Calculated properties

At the DFT (r2SCAN) level, strontium chromium oxide (Sr3Cr2O8) [R-3m, no. 166] ([0001] axis strained uniaxially by +1.5%) shows a calculated bandgap energy of 0.00 eV.
According to DFT (r2SCAN), rubidium nickel hydride (Rb3NiH6) [Fm-3m, no. 225] has a ν_VRH of 0.294, a polycrystalline longitudinal elastic wave velocity vl of 3.258 km s⁻¹, a polycrystalline transverse sound velocity of 1.761 km s⁻¹ and an elastic-constant Debye temperature TD of 231.8 K.
According to SevenNet-l3i5 (machine-learned potential), In4Ga3N6Sb [R3m, no. 160] has a bulk modulus K of 101 GPa.
According to SCAN, manganese rhenium boride (MnReB8) [P2/m, no. 10] (using the MnFeB8 cell parameters) has an average DOS within approximately ±0.2 eV of the Fermi level of 0.170 states/eV per atom, a spin polarization around the Fermi energy of -21.96 % and a maximum site-projected spin moment of 0.612 Bohr magnetons.
According to DFT (LDA), ordered BeSe0.5S0.5 [P-4m2, no. 115] has a formation enthalpy of -1.00 eV/atom.
According to PBEsol+DMFT, Y3RuSn3Ge2 [P-62m] (+1.5% uniaxial strain along [1-100]) has a maximum PM-phase persistent d-shell moment of 0.071 Bohr magnetons, a largest unscreened (instantaneous) d-shell local moment of 1.434 Bohr magnetons and a ratio of the quasiparticle effective mass to the band mass of 1.028.
According to MACE-MPA-0 (machine-learned potential), AlIn2N2P [P3m1, no. 156] has a formation enthalpy of -0.26 eV/atom.
According to MACE-MPA-0 (machine-learned potential), Fe4PtAl5 intermetallic [P4/mmm, no. 123] has an atomic volume of 12.2 Å³/atom.
At the DFT-PBEsol level, RaCaScPO6 [F-43m] shows a static k value of 71.8.
At the hybrid DFT (HSE06) level, lanthanum yttrium oxide (La7YO12) [Pm, no. 6] (+0.8% equibiaxial strain in (001)) shows a lattice parameter a of 6.298 Å, a unit-cell edge length b of 3.583 Å, a c-axis lattice parameter of 13.81 Å, a mass per unit volume of 6.678 g/cm3, an average nearest-neighbour interatomic distance of 2.385 Å and a minimum distance from La to its nearest neighbors of 2.336 Å.
At the CAM-B3LYP level, TeAsBr [C2/m, no. 12] (remark: doubtful: the k-mesh, or the interpolation on it, may be too coarse) shows a calculated bandgap energy of 3.41 eV.
At the DFT (r2SCAN) level, V2Al [I4/mmm] (on the lattice of Nb2Al) shows an elastic stiffness coefficient c13 of 29.29 GPa, an elastic stiffness coefficient c33 of 117.9 GPa, an elastic stiffness coefficient c44 of 66.97 GPa, a ν_VRH of 0.155, a polycrystalline longitudinal elastic wave velocity vl of 5.390 km s⁻¹ and a polycrystalline transverse sound velocity of 3.445 km s⁻¹.
According to DFT-PBEsol, hematite (iron(III) oxide) (P = 5 GPa) has an atomic volume of 8.3 Å³/atom. Measurements on Fe2O3 (R-3c) at ambient pressure find a volume of 10.09 Å³/atom (diffraction).
At the DFT (r2SCAN) level, Sc5Sb4Se [I4/m, no. 87] shows an elastic stiffness coefficient c33 of 167.6 GPa, an elastic stiffness coefficient c44 of 32.83 GPa, a ν_VRH of 0.244, a polycrystalline longitudinal elastic wave velocity vl of 4.971 km s⁻¹, a polycrystalline transverse sound velocity of 2.892 km s⁻¹ and an elastic-constant Debye temperature TD of 329.2 K.
According to PET-OMat-S (machine-learned potential), manganese gallium silicide (Mn2Ga2Si) [P-3m1, no. 164] (-3% equibiaxial strain in (0001)) has an atomic volume of 13.8 Å³/atom.
At the DFT (LDA) level, In6NSb2PAs2 [Cm] shows an average DOS within approximately ±0.4 eV of the Fermi level of 0.148 states/eV per atom.
According to DFT (r2SCAN), Hf2TaW6 [C2/m] (on the lattice of Ti2TaW6) has an average nearest-neighbour interatomic distance of 2.718 Å and an average distance from the Hf site to its 14 nearest neighbors of 2.940 Å.
According to PBEsol+DMFT, titanium molybdenum indium carbide (TiMoInC) [P63mc, no. 186] has a calculated bandgap energy of 0.00 eV.
According to hybrid DFT (HSE06), HfZrAsP [P-6m2, no. 187] has a formation enthalpy of -1.44 eV/atom.
At the DFT (r2SCAN) level, ZnGaSnAs3 [Imm2] shows a calculated bandgap energy of 0.18 eV.
According to DFT-PBEsol, Tl4C2Te5Se [C2] (remark: doubtful: the gap is so narrow that the bands may be inverted) has an effective mass of electrons of 0.41 m_e.
According to Stillinger-Weber (force field), Hg5Zn2Se3Te4 [R3m, no. 160] (remark: without LO-TO splitting) has an ω_max(Γ) of 286 1/cm.
According to DFT (r2SCAN), copper manganese zirconium sulfide (CuMnZrS4) [Imma, no. 74] has a formation enthalpy of -1.19 eV/atom.
According to HSEsol+SOC, NaBa4Ta3O12 [Im-3m] has an effective mass of electrons of 0.74 m_e.